crystal	space group	theory	result	observed
YMgAg	P-62m	DFT (r2SCAN)	volume 23.5 Å³ per atom	volume = 23.37 Å³/atom (diffraction)
rhombohedral nickel disulfide (NiS2)	R-3m, #166	DFT (r2SCAN)	formation energy -0.36 eV per atom	NiS2 (phase not stated): formation enthalpy = -140 kJ/mol (298 K, from rhombic sulfur)